DFT results

Calculations on a two-dimensional crystal of claudetite I (arsenic trioxide) (1 ML) with DFT (LDA) yield an ionization potential of 6.27 eV.

Calculations on the CoCuTe4 (001) surface in No. 14 (thickness t = 12.7 Å) with vdW-DF (remark: doubtful: it includes the strain energy of another functional's geometry) yield a surface energy of 0.22 J/m².

With DFT-HSE06, we obtain for Sb4S3Te3 in Cm (remark: doubtful: the step to a band edge, which was taken from another method's bands, may not hold here) a computed smallest direct gap of 0.175 eV.

As measured, CsPbBr3 (Pnma) has a volume of 39.83 Å³/atom (diffraction). Calculations on orthorhombic cesium lead bromide in No. 62 with DFT-PBEsol yield a volume of 36.7 Å³ per atom.

Measurements on undoped GaN (2H, P63mc) find a band gap of 3.39 eV (300 K). With DFT-PBEsol, we obtain for a neutral F interstitial in wurtzite GaN in P63mc (under +1% of biaxial strain in the (0001) plane, 36-atom cell) a computed widest gap near the Fermi level of 1.894 eV and a computed gap between filled and empty levels of 0.000 eV.

With PET-OMat-S+D3(BJ) (machine-learned potential), we obtain for AlB2P2As in Imm2 a shear modulus (Hill average) of 79.41 GPa and a Young's modulus (Hill average) of 194.6 GPa.

With DFT-PBE, we obtain for a S dopant on a Cl site (S_Cl) in Cs2AgYCl6 in No. 139 (substituted fraction x = 1/18) a computed widest gap near the Fermi level of 3.594 eV and a computed gap between filled and empty levels of 0.000 eV.

Calculations on a Ga dopant on a Si site (Ga_Si) (next to 2 Si and 2 Sn) in ordered Si0.5Ge0.25Sn0.25 in No. 25 (1-in-16 doping, with -2.4% equibiaxial strain parallel to (001), a {001} plane of the underlying tetragonal lattice) with DFT (LDA) yield a computed gap between filled and empty levels of 0.000 eV.